Computed values

B3PAsSb (space group P3m1) was studied in HSE06, where its calculated band gap equals 1.1 eV.
TlCoCl3 (space group P63/mmc) was studied in HSE06 (remark: doubtful), where its calculated band gap equals 3.2 eV.
Within HSE06, Na2InAlSeS3 (space group P1) is found to have a calculated band gap of 3.5 eV.
Rh5Cu (space group #123) (at 8 GPa) was studied in r2SCAN, where its calculated band gap equals 0.0 eV.
Within SOGGA11, HfSSe (space group #156) (+2% biaxial strain in the (0001) plane) is found to have a calculated band gap of 0.9 eV.
Within DD-r²SCANH, dilithium oxide (space group #136) (started as P42/mnm) is found to have a calculated band gap of 6.9 eV. In experiments on Li2O (Fm-3m), the band gap is 8.0 eV.
ordered Sn0.25Ge0.75 (space group #115) (+1% biaxial strain in the (001) plane) was studied in TPSS, where its calculated band gap equals 0.0 eV.
Within PBEsol, delafossite CuAlO2 (space group R-3m) (+2% biaxial strain in the (10-10) plane) is found to have a calculated band gap of 1.7 eV.
Within HSE06, double perovskite barium zinc tungstate is found to have a calculated band gap of 4.3 eV.
Within r²SCAN+rVV10, L10 iron platinum (+1% uniaxial strain along [100]) is found to have a calculated band gap of 0.0 eV.
Within r2SCAN, ordered Mg0.25Cd0.25Zn0.5Se (space group #111) is found to have a calculated band gap of 1.9 eV.
Within HSE06, LiCuSe (space group #216) is found to have a calculated band gap of 1.7 eV.